DFT results

With HSE06 hybrid DFT, we obtain for substitutional Ba on the Cs site in CaCsAt3 (space group P6_3/mmc) (on 1 of 6 sublattice sites) (remark: doubtful) a net spin moment of the cell of 1 μB.
With PET-OMat-S (machine-learned potential), we obtain for the (101) facet of IrZr2 (space group I4/mcm) (10.6 Å thin film) a surface energy of 1.7 J/m².
With TPSS, we obtain for TaCaSr2O6 (space group C2/m) a density of states within about 0.4 eV of the Fermi level of 0.956 states/eV per atom.
With HSE06 hybrid DFT, we obtain for the (11-20) surface of Ni3Cu2Ga (space group P-3m1) (7.9 Å film) (remark: doubtful: it includes the strain energy of another functional's geometry) a surface energy of 1.7 J/m².
With DFT (PBEsol), we obtain for a neutral W monovacancy in MoW2Ta (space group Fm-3m) (32-atom cell, μ_i = μ_i(pure element)) a formation energy of 3.7 eV.
With HSE06 hybrid DFT, we obtain for substitutional Mo on the Ti site in Al2Ti6O (space group Fm-3m) (on 1 of 24 sublattice sites) (remark: doubtful: it includes the strain energy of another functional's geometry) a substitution energy of 0.9 eV.
With r2SCAN+SOC, we obtain for Mo4Zr4Si3Ge (space group Pm) a density of states within about 0.4 eV of the Fermi level of 0.434 states/eV per atom.
Calculations on substitutional I on the S site in braggite Pt3PdS4 (on 1 of 16 sublattice sites) with r2SCAN+rVV10 yield a substitution energy of 2.2 eV.
Calculations on the (110) surface of Sc3Pt2In (space group P4/mmm) (9.3 Å film) with DFT (PBEsol) yield a surface energy of 1.2 J/m².
Calculations on the (100) facet of UO3 (space group P2_12_12_1) (10.4 Å thin film) with r2SCAN meta-GGA yield an ionization energy of 7.2 eV.
Calculations on substitutional Re on the Ti site in L21 AlCo2Ti (on 1 of 8 sublattice sites) with r2SCAN+rVV10 yield a density of states within about 0.4 eV of the Fermi level of 0.324 states/eV per atom, a spin polarisation near the Fermi level of 83.60 %, a net spin moment of the cell of 11 μB and a largest spin moment on one atom of 1.074 μB.
With DFT-LDA, we obtain for the (001) facet of Pd4ScAs2 (space group P4_2/mnm) (6.0 Å thin film) a work function of 4.6 eV.
Calculations on Pb2ZnReO6 (space group I4/m) with r2SCAN meta-GGA yield a magnetic moment of 0.1 μB per atom.
With HSE06 hybrid DFT, we obtain for the (100) facet of SrGeOSe2 (space group P2_12_12_1) (7.0 Å thin film) a mean distance to the nearest neighbour of 2.117 Å, a distance between the film's outermost nuclei of 6.878 Å and a shortest distance between two atoms of 1.705 Å.
With DFT-LDA, we obtain for Au4K2AsPSe8 (space group P222) (remark: doubtful: it includes the strain energy of another functional's geometry) an energy of mixing from KAu2PSe4 and KAu2AsSe4 in the I222 structure of 0.207 meV/atom.
With HSE06 hybrid DFT, we obtain for the (10-10) facet of CrTaN (space group P31m) (13.1 Å thin film) (remark: doubtful) a work function of 3.8 eV.
With rVV10, we obtain for a neutral Mo-on-Te antisite (site 2 of 4) in MoTiW2Te8 (space group P-6m2) (36 atoms/cell) a density of states within about 0.4 eV of the Fermi level of 0.371 states/eV per atom.
With DFT (PBEsol), we obtain for substitutional Al on the Ga site (next to 2 As and 2 Sb) in Ga4AsSb3 (space group P-4m2) (on 1 of 16 sublattice sites) a substitution energy of -0.1 eV.
Calculations on CoScBN (space group P4/nmm) with r2SCAN meta-GGA yield a formation energy of -1.2 eV per atom.
With r2SCAN+rVV10, we obtain for a sheet of Nb4GeSe8 (space group C2/m) (thickness 1 layer) a formation energy of -0.9 eV per atom.
Calculations on MnIn3Zn2S8 (space group R-3m) with OFR2 yield a density of states within about 0.4 eV of the Fermi level of 0.145 states/eV per atom, a spin polarisation near the Fermi level of 99.32 % and a largest spin moment on one atom of 3.823 μB.
Calculations on the (100) surface of SrAgTeF (space group P4/nmm) (10.7 Å film) with DFT-LDA (remark: doubtful: it includes the strain energy of another functional's geometry) yield a surface energy of 0.7 J/m².
Calculations on antiperovskite SnCa3O (space group Pm-3m) with HSE06 hybrid DFT yield a density of 3.749 g/cm³, a mean distance to the nearest neighbour of 2.617 Å, a lattice constant a of 4.833 Å and a mean distance from Sn to its 12 nearest neighbours of 3.418 Å. In experiments on it, a = 4.83 Å (cubic antiperovskite).
With DFT (PBEsol), we obtain for a neutral Ba vacancy (9-fold site) in Ba3LaFe2O9 (space group P-3m1) (30-atom cell) a density of states within about 0.4 eV of the Fermi level of 0.243 states/eV per atom, a spin polarisation near the Fermi level of -47.98 %, a net spin moment of the cell of 12 μB and a largest spin moment on one atom of 2.204 μB.